DFT results

Q: What does GGA-PBE give for Zr5Ta3C8 in R-3m?
A: The calculated bandgap is 0.00 eV.

Q: What does r2SCAN+D4 give for P2Br2Cl5 in R3?
A: The calculated bandgap is 2.70 eV.

Q: What does GGA-PBE give for Cs2TeO3 in P6_3?
A: The calculated bandgap is 3.93 eV.

Q: What does HSE06 hybrid DFT give for CaAl2ThO6 in P2_1/m?
A: The calculated bandgap is 6.45 eV.

Task: estimate the r2SCAN meta-GGA result for Cs2BaSn6 in P-3m1.
Answer: calculated bandgap 0.00 eV

Task: estimate the r2SCAN meta-GGA result for Rb2HgO2 in I4/mmm.
Answer: calculated bandgap 2.58 eV

Task: estimate the HSE06 hybrid DFT result for PbGeMo2S6 in Pc.
Answer: calculated bandgap 1.02 eV

Q: What does HSE06 hybrid DFT give for beta-InSe in P63/mmc?
A: The calculated bandgap is 1.07 eV.
In the lab, InSe (P63/mmc) shows a band gap of 1.28 eV.

Task: estimate the DD-r2SCANH with spin-orbit coupling result for ZrS3 in P21/m.
Answer: calculated bandgap 2.37 eV
Experiment gives it an optical gap of 2.08 eV (ZrSe3 type, single crystal, indirect exciton gap, E perpendicular to b, optical absorption).

Q: What does DD-r2SCANH give for MgP2 in P2_1/c?
A: The calculated bandgap is 1.87 eV.

Q: What does r2SCAN meta-GGA give for trirutile-type MgTa2O6?
A: The calculated bandgap is 3.40 eV.
Experimentally, MgTa2O6 (P42/mnm) has an optical gap of 4.28 eV (at an unstated temperature, from the absorption edge in transmission, on a single crystal).

Task: estimate the HSEsol result for BaCdSiS4 in I222.
Answer: calculated bandgap 3.69 eV

Task: estimate the DD-RSH-CAM result for Li4Al3H12(BH4) in I-4.
Answer: calculated bandgap 8.52 eV

Task: estimate the GGA-PBE result for Heusler LiNi2Ge in Fm-3m.
Answer: calculated bandgap 0.00 eV

Task: estimate the HSE06 hybrid DFT result for Cs3AuO2 in P4_2/mnm.
Answer: calculated bandgap 3.09 eV

Q: What does r2SCAN+rVV10 give for Li2CaC in Fm-3m?
A: The calculated bandgap is 0.77 eV.

Task: estimate the HSE06 hybrid DFT result for Na3ScO2(N3)2 in C2/m.
Answer: calculated bandgap 4.76 eV

Task: estimate the r2SCANh result for K2Na(NO3)3 in P31.
Answer: calculated bandgap 4.70 eV

Task: estimate the HSE06 hybrid DFT result for Ba2NI in P-3m1.
Answer: calculated bandgap 2.27 eV

Task: estimate the r2SCAN meta-GGA result for VMo3O6 in Pc.
Answer: calculated bandgap 0.00 eV

Q: What does HSE06 hybrid DFT give for Cs3ScSiS5 in C2/m?
A: The calculated bandgap is 3.40 eV.

Q: What does PBE0 give for Pb2CdF6 in Immm?
A: The calculated bandgap is 5.92 eV.

Q: What does r2SCAN meta-GGA give for MnIn2GaO6 in R3m?
A: The calculated bandgap is 0.12 eV.

Q: What does HSE06 hybrid DFT give for LiTiO(AsO4) in Aem2?
A: The calculated bandgap is 5.31 eV.

Q: What does r2SCAN+rVV10 give for MnI2·4H2O in P4/m?
A: The calculated bandgap is 3.64 eV.

Q: What does r2SCAN+U give for SrMnHf2O6 in Pmc2_1?
A: The calculated bandgap is 4.35 eV.

Task: estimate the HSEsol result for Zn2GeTe4 in I-4.
Answer: calculated bandgap 0.94 eV

Q: What does r2SCAN+rVV10 give for TlPdCl3 in Cmcm?
A: The calculated bandgap is 1.09 eV.

Q: What does r2SCAN+rVV10 give for AgGaSe2 in P3_221?
A: The calculated bandgap is 1.03 eV.
Measurements on AgGaSe2 (I-42d) find a band gap of 1.7 eV (optical absorption edge).

Task: estimate the r2SCAN+U result for Y5U2O12 in P1.
Answer: calculated bandgap 1.70 eV

Task: estimate the GGA-PBE result for hübnerite (MnWO4).
Answer: calculated bandgap 1.36 eV

Task: estimate the HSE06 hybrid DFT result for elpasolite K2NaInF6.
Answer: calculated bandgap 7.65 eV